DFT results

BaAu5 (space group P6/mmm, hexagonal) by GGA-PBEsol => average volume per atom 22.4 A^3/atom; vs lab value: volume = 21.23 Å³/atom (diffraction)
ZrSSe (space group P3m1, trigonal) by DD-r²SCANH => computed largest energy gap near the Fermi level 1.071 eV, computed gap between the highest occupied and lowest unoccupied levels 1.071 eV; vs lab value: ZrSSe (P-3m1): band gap = 1.46 eV (single crystal, n-type, approximate)
W4Mo4SeSTe14 (space group P1, triclinic) by rev-vdW-DF2 => formation energy -0.22 eV/atom
SrPd2Bi (space group Pna2_1, orthorhombic), (100) surface, 11.6-Å-thick slab by WC => work function 2.47 eV
Hf2Ti6C5 (space group Cm, monoclinic) by SG4 => near-Fermi-level density of states (DOS, window half-width ≈ 0.4 eV) 0.496 states/eV per atom
MoNi4 (space group I4/m), (101) surface, 11.9 Å film by HSE06 => near-Fermi-level density of states (DOS, window half-width ≈ 0.2 eV) 0.534 states/eV per atom
Sc2InN3 (space group Pmmm, orthorhombic), neutral antisite Sc on the In sublattice, 48-atom supercell, referenced to the pure elements by HSE06 (remark: doubtful: it includes the strain energy of another functional's geometry) => ΔEf -4.92 eV
orthorhombic Bi2Se3 (space group Pnma, orthorhombic) by HSE06 => formation energy -0.38 eV/atom; vs lab value: Bi2Se3 (R-3m): formation enthalpy = -33.9 kcal/mol (298 K, free-energy function of solid estimated, Knudsen effusion)
CeCu2Si2 (space group I4/mmm), (100) surface, 8.1 Å film by r²SCAN+D4 => near-Fermi-level density of states (DOS, window half-width ≈ 0.2 eV) 1.573 states/eV per atom
WMoGe2Si2 (space group Amm2, orthorhombic), Zr substituting for W, 1 of 6 replaced by GGA-PBEsol => energy of substitution -0.34 eV
SrCa2Zn2 (space group I4/mmm, tetragonal), (100) surface, 7.4-Å-thick slab by HSE06 => computed VBM–CBM gap 0.00 eV
YRuIrSi2 (space group I-4m2, tetragonal), neutral Y vacancy, supercell size: 25 atoms by r²SCAN => near-Fermi-level density of states (DOS, window half-width ≈ 0.4 eV) 0.377 states/eV per atom
half-Heusler ZrRhSb, Pb substituting for Sb, Pb doping level: 25% by MGGAC (remark: doubtful) => total magnetization of the cell 0.428 μB, maximum local spin moment 0.070 μB
Y3PdIn5 (space group P31m, trigonal), neutral Y vacancy, supercell size: 27 atoms by GGA-PBEsol => near-Fermi-level density of states (DOS, window half-width ≈ 0.4 eV) 0.440 states/eV per atom
BaYNO (space group Pca2_1, orthorhombic) by HSE06 => average volume per atom 20.9 A^3/atom
TiPd2Au4 (space group C2/m, monoclinic) by PET-OMAD-S (machine-learned potential) => lowest q = 0 optical phonon frequency ν_opt (minus sign if imaginary) 81.16 1/cm
MgRuFeP2 (space group I-4m2, tetragonal), Pt substituting for Ru, 1 of 5 replaced by HSE06 => near-Fermi-level density of states (DOS, window half-width ≈ 0.4 eV) 0.258 states/eV per atom
La2Cu4AlSn3 (space group C222, orthorhombic), Zn substituting for Sn (4-fold site), 1 of 9 replaced by r²SCAN => near-Fermi-level density of states (DOS, window half-width ≈ 0.4 eV) 0.393 states/eV per atom
SnGe2C (space group P-6m2), neutral C interstitial, 32-atom cell by r²SCAN (remark: doubtful: the moment doesn't fit the electron count, so bands are partly filled on this k-mesh) => computed gap between the highest occupied and lowest unoccupied levels 0.000 eV
K3ScCl6 (space group R-3, rhombohedral), neutral antisite Sc on the K sublattice (site 1 of 2), supercell size: 30 atoms by WC => total magnetization of the cell 2 μB, maximum local spin moment 0.586 μB
TaTe4 (space group C2/c, monoclinic), Ir substituting for Ta, 1 of 6 replaced by r²SCAN => cell parameter a 9.480 Å, lattice parameter b 9.320 Å, c lattice constant 7.012 Å, average distance from the dopant site to its 8 nearest neighbors 2.818 Å, relative change in mean atomic volume 1.900 %
B20 NiSi (space group P2_13, cubic), Be substituting for Si, Be doping level: 6.25% by vdW-DF3-opt2 => near-Fermi-level density of states (DOS, window half-width ≈ 0.4 eV) 0.316 states/eV per atom
Fe2Co2Al (space group R-3m, rhombohedral) by MACE-MPA-0 (machine-learned potential) => formation energy -0.25 eV/atom
orthorhombic PtSi (space group Pnma, orthorhombic), In substituting for Pt, 1 of 16 replaced by rVV10 (remark: doubtful: it includes the strain energy of another functional's geometry) => energy of substitution 3.25 eV